{"formula": "NaCa2BiO", "sg": "P4/mmm", "xc": "WC", "computed Eg (direct) [eV]": 0.631}
{"formula": "InGaAl2N4", "sg": "I-4", "case": "+3% biaxial strain in (001), no Poisson relaxation", "xc": "DD-r²SCANH", "computed Eg (direct) [eV]": 3.288}
{"formula": "BaSrCa2P2O", "sg": "I4mm", "xc": "HSE06", "computed Eg (direct) [eV]": 1.486}
{"formula": "BeO", "sg": "P42/mnm", "experiment": "BeO (wurtzite, P63mc): band gap = 10.6 eV", "xc": "r²SCAN0", "computed Eg (direct) [eV]": 10.44}
{"formula": "Sr4PbSe5", "sg": "I4/m", "xc": "GLLB-SC", "computed Eg (direct) [eV]": 3.590}
{"formula": "Ge2Si", "sg": "I41/amd", "xc": "LDA", "computed Eg (direct) [eV]": 0.472}
{"formula": "Li6AsO5I", "sg": "F-43m", "xc": "HSE06", "computed Eg (direct) [eV]": 5.422, "hole effective mass (harmonic mean over directions) [mₑ]": 2.544}
{"formula": "Ba2ZnSeO6", "sg": "Fm-3m", "case": "biaxially strained by +1.2% in the (001) plane", "xc": "HSE06", "computed Eg (direct) [eV]": 1.393, "strain energy per atom [meV atom⁻¹]": 0.983, "average of the two in-plane principal stresses (tension taken as positive) [GPa]": 1.119}
{"formula": "CsBe2BO3F2", "sg": "R32", "experiment": "optical gap = 8.23 eV (UV absorption edge)", "xc": "mBJ", "computed Eg (direct) [eV]": 9.446}
{"formula": "Na3AuS2", "sg": "R-3c", "xc": "r2SCAN", "computed Eg (direct) [eV]": 3.357}
{"formula": "Sr2Ca2Bi2S", "sg": "I4/mmm", "case": "-3% uniaxial strain along [001]", "xc": "evGW0@r²SCAN", "computed Eg (direct) [eV]": 1.359}
{"formula": "ordered Cd0.2Zn0.8O", "sg": "R3m", "case": "biaxially strained by +1% in the (0001) plane", "xc": "PBEsol", "computed Eg (direct) [eV]": 0.161}
{"formula": "Hf3S3Se2Te", "sg": "P3m1", "case": "+2.25% biaxial strain in (0001), no Poisson relaxation", "xc": "HISS", "computed Eg (direct) [eV]": 1.033}
{"formula": "NaInSe2", "sg": "P-3m1", "case": "biaxially strained by -2% in the (0001) plane", "xc": "HSE06", "computed Eg (direct) [eV]": 2.141}
{"formula": "K2CdSnS4", "sg": "C2", "case": "+0.8% axial strain in the [010] direction", "xc": "HSE06", "computed Eg (direct) [eV]": 2.971}
{"formula": "Al2BP2As", "sg": "P3m1", "case": "biaxially strained by -1.5% in the (10-10) plane", "xc": "PBEsol+D3(BJ)", "computed Eg (direct) [eV]": 1.210}
{"formula": "MgTiN2", "sg": "R-3m", "case": "at 3 GPa", "xc": "B3PW91", "computed Eg (direct) [eV]": 2.929}
{"formula": "Cd6Se4TeS", "sg": "Cm", "xc": "HSE06", "computed Eg (direct) [eV]": 1.209, "hole effective mass (harmonic mean over directions) [mₑ]": 0.304}
{"formula": "NaPbTeF", "sg": "P4/nmm", "case": "under an applied pressure of 6 GPa", "xc": "r2SCAN", "computed Eg (direct) [eV]": 1.789}
{"formula": "SrAg2Se2", "sg": "I4/mmm", "case": "fixed SrAg2Te2 cell", "xc": "HSE06", "computed Eg (direct) [eV]": 1.052}
{"formula": "Na2CdZn3AlGaO8", "sg": "P1", "xc": "PBEsol", "computed Eg (direct) [eV]": 1.744}
{"formula": "HgCd3Se2Te2", "sg": "Amm2", "case": "fixed PbCd3Se2Te2 cell", "xc": "PBEsol+D3(BJ)", "computed Eg (direct) [eV]": 0.190}
{"formula": "Mg2GeZnO4", "sg": "Pmm2", "xc": "GW (G₀W₀@r²SCAN)", "computed Eg (direct) [eV]": 3.727}
{"formula": "ZnAl2Se4 (zinc aluminum selenide)", "sg": "I-42m", "case": "biaxially strained by -2% in the (110) plane", "experiment": "unstrained ZnAl2Se4 (I-4): band gap = 3.52 eV (13 K, optical energy gap)", "xc": "HSE06", "computed Eg (direct) [eV]": 2.898, "strain energy per atom [meV atom⁻¹]": 6.459, "average of the two in-plane principal stresses (tension taken as positive) [GPa]": -2.211}
{"formula": "IBr (iodine(I) bromide)", "sg": "P21/c", "case": "under an applied pressure of 2 GPa", "xc": "HSE06+D3(BJ)", "remark": "doubtful: it relaxed to a cell whose proportions differ from the given one's by over 8%", "computed Eg (direct) [eV]": 2.619}
{"formula": "ordered Cd0.75Hg0.25Te", "sg": "R3m", "experiment": "Cd0.75Hg0.25Te (alloy, F-43m): optical gap = 1.15 eV (film, electrodeposited as x = 0.72, annealed at 300 C with Hg loss, optical absorption)", "xc": "vdW-DF3-opt2", "remark": "doubtful: the gap is so narrow that the bands may be crossed or inverted", "computed Eg (direct) [eV]": 0.017}
{"formula": "Mg2Zn2SSe3", "sg": "R3m", "xc": "evGW0@r²SCAN", "computed Eg (direct) [eV]": 3.272}
{"formula": "Na3In2GaO6", "sg": "P-31m", "xc": "DD-PBE0", "computed Eg (direct) [eV]": 4.928}
{"formula": "Sr3In2As4", "sg": "C2/m", "xc": "HSE06", "computed Eg (direct) [eV]": 0.984}
{"formula": "wolframite indium orthoniobate", "xc": "optB86b-vdW", "computed Eg (direct) [eV]": 3.282}
{"formula": "ZnV2O6", "sg": "Amm2", "experiment": "ZnV2O6 (C2/m): smallest direct gap = 2.6 eV (powder, diffuse reflectance)", "xc": "HSE06", "computed Eg (direct) [eV]": 3.314}
{"formula": "Ca3ZnN2O", "sg": "P4/mmm", "xc": "vdW-DF2", "computed Eg (direct) [eV]": 1.029}